Computed values

Q: What does r2SCAN meta-GGA give for La2ZrS5 (space group Pnma)?
A: The volume is 22.2 Å³/atom.
Experimentally, it has a volume of 21.71 Å³/atom (100 K, diffraction).

Task: estimate the r2SCAN meta-GGA result for the (001) surface of PbZrO3 (lead zirconate) (space group I4/mcm) (outermost layer PbO, subsurface ZrO2, from the bulk band edges).
Answer: valence band maximum below the vacuum level 5.63 eV